We ran r2SCAN+D3(BJ)-ATM on the francium silver bismuth chloride Fr₂AgBiCl₆ (space group Fm3̄m) and found that its harmonic average of the effective mass of holes over crystal directions is 0.439 m0. We ran AM05 on RbKP2F8 (space group C2) (remark: doubtful: it includes the strain energy of another functional's geometry) and found that its enthalpy of formation is -2.5 eV/atom. When Zr₂AgCu intermetallic (space group P4mm) is calculated with r²SCAN, the electronic DOS in a window of about ±0.4 eV centered on the Fermi energy is 0.532 states/eV per atom and the Γ-point frequency of the computational cell's topmost phonon branch is 219.0 cm⁻¹. We ran r²SCAN on Al₄RhNi intermetallic (space group I4/mmm) (with the lattice vectors of Mg₄RhNi) and found that its c-axis resistivity–mean free path product is 25.62 10⁻¹⁶ Ω m². Measurements on SiC (3C (zinc blende), F-43m) find a highest zone-centre phonon of 797.5 cm⁻¹ (292 K, FTIR reflectance). We ran GFN1-xTB (tight binding) on 6H-SiC (remark: without LO-TO splitting) and found that its highest phonon wavenumber at q = 0 (without LO–TO splitting) is 773 cm⁻¹. When the calcium copper oxide Ca₃Cu₂O₅ (space group Immm) is calculated with GGA-PBEsol, the atomic volume is 12 Å³/atom. We ran r2SCAN+D3(BJ) on HfSn₄S₆Se₄ (space group P3m1) (biaxial ε∥ = -1.5%, (0001) plane) and found that its length of lattice vector a is 3.656 angstrom, its c is 30.56 angstrom, its ρ is 5.451 g cm⁻³, its average nearest-neighbor distance ⟨dNN⟩ is 2.598 angstrom, its shortest Se–neighbor distance in the first coordination shell is 2.646 angstrom and its longest Se bond length in the first coordination shell is 2.662 angstrom. We ran GFN1-xTB (tight binding) on B2PAs (space group P-4m2) (-1.5% biaxial strain in the (100) plane) and found that its min. optical phonon freq. at Γ (imag. as negative) is 215.9 cm⁻¹. When the scandium lead zirconium oxide Sc₂PbZrO₆ (space group R3) is calculated with SevenNet-0 (machine-learned potential), the enthalpy of formation is -3.0 eV/atom. We ran BLYP on TiCr5 (space group C2/m) and found that its atomic volume is 13 Å³/atom. We ran PET-MAD-S 1.6 (machine-learned potential) on GeSi₅C₅Sn (space group P3m1) (ε_biax = +1.6% in the (0001) plane, all other strains zero) and found that its strain-induced change in total energy is 7.726 meV per atom and its average in-plane normal stress (+ tensile, − compressive) is 5.948 GPa. We ran r2SCAN+SOC on A15 Ti₃Sb and found that its enthalpy of formation is -0.4 eV/atom.